Q: What does GGA-PBE give for a sheet of HfSSe (space group P3m1) (2 layers)?
A: The calculated band gap is 0.70 eV.

Q: What does HSE03 give for Ge3Si3N8 (space group P-6)?
A: The calculated widest band gap in the vicinity of the Fermi level is 4.404 eV and the calculated HOMO-LUMO gap is 4.404 eV.

Q: What does GGA-PBE give for the (11-20) surface of BaHfCCl (space group R3m) (5.4 Å film)?
A: The surface formation energy is 0.53 J/m2.

Task: estimate the GGA-PBEsol result for the (0001) surface of corundum V2O3 (space group R-3c) (4.7 Å film).
Answer: average nearest-neighbor distance 1.813 angstrom, film thickness t from the outermost nuclear positions 3.626 angstrom and shortest interatomic distance 1.779 angstrom

Task: estimate the GGA-PBE result for the (11-20) surface of BaCaF4 (space group R-3m) (6.3 Å film).
Answer: valence band maximum below the vacuum level 6.23 eV

Task: estimate the PET-OMAD-S (machine-learned potential) result for the (100) orthorhombic B2Os surface (space group Pmmn) (4.3 Å thick).
Answer: surface formation energy 2.87 J/m2

Q: What does r2SCAN+SOC give for PtPdGeSi (space group Pmc21)?
A: The near-Fermi-level density of states (DOS, window half-width ≈ 0.2 eV) is 0.237 states/eV per atom.

Task: estimate the rev-vdW-DF2 result for the neutral boron vacancy (site 2 of 2) in BN (space group P-6m2) (cell size N_atoms = 36) (remark: doubtful: the moment doesn't fit the electron count, so bands are partly filled on this k-mesh).
Answer: net spin magnetisation per cell 0.763 Bohr magnetons and largest single-site spin moment (m_max) 0.157 Bohr magnetons

Q: What does GFN1-xTB (tight binding) give for Mo4NbS12Zr (space group Cm)?
A: The near-Fermi-level density of states (DOS, window half-width ≈ 0.4 eV) is 0.493 states/eV per atom, the isotropic shear modulus μ (Hill approximation) is 21.80 GPa, the E_Hill is 57.23 GPa, the ω_max(Γ) of the simulation cell is 375.6 1/cm, the E_mix (ref. NbMo2S6 and ZrMo2S6, both Cm) is -8.207 meV atom⁻¹ and the Poisson's ratio (Hill) is 0.313.

Q: What does r2SCAN meta-GGA give for the (001) C3Hf2Ta surface (space group Immm) (14.5 Å thick)?
A: The average nearest-neighbor distance is 2.220 angstrom, the film thickness t from the outermost nuclear positions is 12.69 angstrom and the shortest interatomic distance is 2.143 angstrom.

Task: estimate the GGA-PBE result for a molybdenum substitutional in fcc Ni (1/27 substitution).
Answer: unit-cell edge length a 3.534 angstrom, avg. dopant–NN distance (12 neighbors) 2.505 angstrom and atomic volume change ΔΩ/Ω0 1.307 %

Task: estimate the r2SCAN+rVV10 result for a sheet of Br3Cr (space group R-3) (layer count 2).
Answer: valence band maximum below the vacuum level 6.90 eV

Q: What does r2SCAN meta-GGA give for the (100) AsCaFe2P surface (space group I4mm) (7.8 Å thick) (remark: doubtful)?
A: The near-Fermi-level density of states (DOS, window half-width ≈ 0.2 eV) is 1.045 states/eV per atom.

Q: What does LAK give for zirconium-site iron in cubic BaO3Zr (space group Pm-3m) (14.3% Fe-doped) (remark: doubtful: the run may have ended in a false, metastable or unconverged electronic or spin state)?
A: The net spin magnetisation per cell is 2 Bohr magnetons and the largest single-site spin moment (m_max) is 2.029 Bohr magnetons.

Task: estimate the DFT-LDA result for a sheet of beta-GaS (layer count 2).
Answer: calculated band gap 1.96 eV
Experimentally, GaS (hexagonal layered, P63/mmc) has an optical gap of 3.02 eV (few layers, film, 2 layers, UV-visible absorption spectroscopy).

Q: What does PBE0@PBE give for the (10-10) ordered Mg0.5Zn0.5Se surface (space group P6_3mc) (7.2 Å thick)?
A: The E_vac − E_CBM is 3.45 eV.

Q: What does DFT-LDA give for Be3Cu (space group C2/m)?
A: The unit-cell edge length a is 7.855 angstrom, the b is 2.663 angstrom, the lattice parameter c is 7.111 angstrom, the crystal density is 4.471 g cm⁻³, the average nearest-neighbor distance is 2.192 angstrom and the conventional unit cell angle β is 115.2 deg.

Task: estimate the GGA-PBE result for a sheet of In3SSeTe.
Answer: calculated band gap 1.36 eV

Task: estimate the GGA-PBEsol result for CdMg2OS3Zn (space group Pm).
Answer: CBM effective mass 0.21 m_0

Q: What does r2SCAN meta-GGA give for nitrogen-site oxygen (site 1 of 3) in CN5Ti6 (space group P-1) (1/10 substitution)?
A: The near-Fermi-level density of states (DOS, window half-width ≈ 0.4 eV) is 0.397 states/eV per atom.

Task: estimate the GGA-PBE result for BiCdPSn (space group R3m).
Answer: calculated band gap 0.00 eV

Q: What does optB88-vdW give for zinc blende CdTe?
A: The calculated band gap is 0.47 eV.
Experimentally, CdTe (F-43m) has a band gap of 1.5 eV (zinc blende).

Task: estimate the GGA-PBEsol result for the (100) HfO6RuSr2 surface (space group I4/m) (11.2 Å thick) (remark: doubtful).
Answer: net spin moment 0.20 Bohr magnetons per atom

Q: What does GGA-PBEsol give for ScAlN2 (space group Cm)?
A: The ε∞ (isotropic average) is 6.010 and the directionally averaged long-wavelength refractive index is 2.451.

Q: What does GGA-PBEsol give for the (11-20) ordered In0.25Ga0.5Al0.25Sb surface (space group R3m) (4.4 Å thick)?
A: The valence band maximum below the vacuum level is 4.91 eV.

Q: What does SevenNet-l3i5 (machine-learned potential) give for neutral antisite sulfur on the selenium sublattice in MoReS3Se (space group P3m1) (24-atom cell, μi = μi(pure element)) (remark: doubtful: it includes the strain energy of another functional's geometry)?
A: The formation enthalpy is -1.32 eV.

Q: What does GGA-PBE give for the (110) zinc blende Si0.5Ge0.5 surface (space group F-43m) (hydrogen-terminated film, 11.9 Å thick)?
A: The E_vac − E_CBM is 3.49 eV.

Task: estimate the PBE+D3(BJ) result for a sheet of YOI (space group P4/nmm) (3 layers).
Answer: average nearest-neighbor distance 2.613 angstrom, distance between the outermost atomic planes 24.26 angstrom and average layer spacing d_avg 9.131 angstrom

Q: What does MACE-MPA-0 (machine-learned potential) give for the (010) surface of Ni2GeSi (space group P21/m) (8.5 Å film)?
A: The surface formation energy is 1.56 J/m2.

Task: estimate the GGA-PBE result for the (110) thortveitite-type As2Mg2O7 surface (space group C2/m) (15.5 Å thick) (remark: doubtful: the cells may differ in a second way, such as a distortion that only some of them made, so their differences needn't come from the stated change).
Answer: E_vac − E_CBM 4.50 eV

Q: What does HSE06 hybrid DFT give for the (10-10) 4H-CSi surface (hydrogen-terminated film, 5.3 Å thick)?
A: The valence band maximum below the vacuum level is 5.77 eV.

Task: estimate the GGA-PBEsol result for ordered Mg0.75Zn0.25S0.75Se0.25 (space group Amm2) (remark: doubtful: it includes the strain energy of another functional's geometry).
Answer: enthalpy of formation -1.23 eV atom⁻¹